Calculated properties

## IrRbCl<sub>6</sub> [R-3, rhombohedral]
r²SCAN+rVV10 results
net moment: 0.00 μB/atom

## ZnHgPo<sub>2</sub> [I-42d, tetragonal]
r²SCAN+rVV10 results
density: 8.28 g/cm³
energy above competing phases: 15 meV/atom
cohesive energy: 1.97 eV/atom
states at Fermi level: 0.01 per eV per atom

## TaTl<sub>3</sub>S<sub>4</sub> [P-43m, cubic]
r2SCAN results
net moment: 0.00 μB/atom

## GaKCs<sub>2</sub>Br<sub>6</sub> [Fm-3m, cubic]
HSE06 results
calculated least direct gap: 3.39 eV

## Ca<sub>2</sub>TeI<sub>2</sub> [P-3m1, trigonal]
HSE06 results
calculated band gap: 3.34 eV

## Ga<sub>4</sub>Ti<sub>2</sub>La [I4/mmm, tetragonal]
r2SCAN results
density: 6.47 g/cm³
energy above competing phases: 102 meV/atom
cohesive energy: 4.07 eV/atom
states at Fermi level: 0.56 per eV per atom

## MgBa<sub>4</sub>O<sub>5</sub> [I4/m, tetragonal]
r²SCAN+U results
density: 5.78 g/cm³

## SrFe2As2 [I4/mmm]
r2SCAN results
largest atomic moment: 2.86 μB
magnetisation: 0.00 T
size of the spin polarisation at Fermi level: 0.0 %
lead of parallel spins over the best other order: -225.9 meV per magnetic atom
experiment: ordered moment = 0.94 μB (for Fe)

## TcMnGa2 [Fm-3m]
PBE results
net moment: 0.76 μB/atom

## TcLi<sub>2</sub>I<sub>6</sub> [R-3, rhombohedral], double counting: following, kelvin: 1200
PBEsol+DMFT at 1200 K, paramagnetic results
paramagnet's largest lasting local moment along one axis by DMFT: 2.9 μB
largest instantaneous local moment along one axis by DMFT: 3.14 μB

## Ni<sub>2</sub>LiB [R-3m, rhombohedral]
r2SCAN results
shear modulus: 69 GPa
Young's modulus: 176 GPa

## CuNaTe [F-43m, cubic]
r2SCAN results
volume: 21.6 Å³/atom
experiment: CuNaTe (P4/nmm): volume = 22.73 Å³/atom (diffraction)

## KTlO2 [I4/mcm]
HSE06 results
calculated band gap: 2.10 eV

## K2NiPdF6 [P4/mmm]
r²SCAN linear response, Monte Carlo results
Néel temperature by linear response: 591 K

## OsHf<sub>2</sub>Te<sub>2</sub> [R3m, rhombohedral]
r²SCAN+rVV10 results
density: 10.33 g/cm³
energy above competing phases: 530 meV/atom
cohesive energy: 5.76 eV/atom
states at Fermi level: 0.39 per eV per atom

## Ni<sub>2</sub>CdO<sub>4</sub> [Imma, orthorhombic]
r²SCAN+U results
energy of formation: -1.05 eV/atom

## Ra3(O2)F4 [C2/m]
r²SCAN+rVV10 results
density: 7.24 g/cm³
energy above competing phases: 16 meV/atom
cohesive energy: 4.99 eV/atom

## LiBH4 [P63mc]
r2SCAN results
volume: 8.1 Å³/atom

## V<sub>3</sub>Te<sub>4</sub> [C2/m, monoclinic]
PBE results
largest atomic moment: 1.95 μB
magnetisation: 0.00 T
size of the spin polarisation at Fermi level: 0.0 %
lead of parallel spins over the best other order: -29 meV per magnetic atom

## spinel SnInCuS<sub>4</sub> [Imma, orthorhombic]
r²SCAN+rVV10 results
net moment: 0.00 μB/atom

## vacancy-ordered double perovskite PdCs<sub>2</sub>I<sub>6</sub>
HSE06 results
calculated least direct gap: 0.57 eV

## HfRaF<sub>6</sub> [R-3m, rhombohedral]
r²SCAN+rVV10 results
volume: 15.9 Å³/atom

## Rb<sub>3</sub>AuO (rubidium auride oxide) [R-3c, rhombohedral]
HSE06 results
calculated band gap: 1.07 eV

## SnThI<sub>6</sub> [P-31c, trigonal]
r2SCAN results
net moment: 0.00 μB/atom

## KCs<sub>4</sub>Br<sub>5</sub> [R-3m, rhombohedral]
r²SCAN+rVV10 results
density: 4.32 g/cm³
energy above competing phases: 22 meV/atom
cohesive energy: 3.17 eV/atom

## Mn<sub>3</sub>GeH [Pm-3m, cubic]
r2SCAN results
volume: 11.4 Å³/atom

## Li2AuAs [Cmcm]
HSEsol results
density: 6.90 g/cm³
energy above competing phases: -42 meV/atom

## Ga<sub>6</sub>IrRe [Pmn2<sub>1</sub>, orthorhombic]
r2SCAN results
energy of formation: -0.32 eV/atom

## SnSr<sub>2</sub>Na<sub>3</sub>KAs<sub>4</sub> [P6<sub>3</sub>cm, hexagonal]
r²SCAN+rVV10 results
energy of formation: -0.83 eV/atom

## Cu<sub>14</sub>Ni<sub>3</sub>La<sub>2</sub> [R-3m, rhombohedral]
r2SCAN results
energy of formation: -0.12 eV/atom

## PtAgBr<sub>5</sub> [P-1, triclinic]
r²SCAN+rVV10 results
energy of formation: -0.37 eV/atom

## YRu4P12 [Im-3]
r2SCAN results
volume: 15.3 Å³/atom